Computed values

With r2SCAN, we obtain for ZnC₂O₄ [P2₁/c] an average volume per atom of 10 Å³/atom.
With r2SCAN+rVV10, we obtain for (CO₂)₃(BCl₃) [P1] an average volume per atom of 18 Å³/atom.
With r2SCAN, we obtain for Si₅O₉Te [P2₁] an average volume per atom of 16 Å³/atom.
Calculations on Al₂Te₅ [C2/c] with r2SCAN+rVV10 yield an average volume per atom of 34 Å³/atom.
Calculations on RuSbI [P2₁3] with r2SCAN+rVV10 yield an average volume per atom of 23 Å³/atom.
Calculations on NaZr₂N₃ [C2/m] with r2SCAN yield an average volume per atom of 12 Å³/atom.
With HSE06+D3, we obtain for Mg4CdTe5 [Cm] an average volume per atom of 32 Å³/atom.
Calculations on Nd₃Zn₂Cl₂ [I4/mmm] with r2SCAN+rVV10 yield an average volume per atom of 23 Å³/atom.
Calculations on alpha-Bi2O3 [P21/c] with r2SCAN+D4 yield an average volume per atom of 16 Å³/atom. Experimentally, Bi2O3 (P21/c) has a volume of 16.51 Å³/atom (diffraction).
Calculations on CoSbS [P2₁3] with r2SCAN yield an average volume per atom of 17 Å³/atom. In the lab, CoSbS (Pmn21) shows a volume of 17.15 Å³/atom (diffraction).
With HSE06, we obtain for TlCu9MgMnSb4S13 [C2] an average volume per atom of 21 Å³/atom.
Calculations on Ra₂BaTe₃ [P3̄m1] with HSE06 yield an average volume per atom of 46 Å³/atom.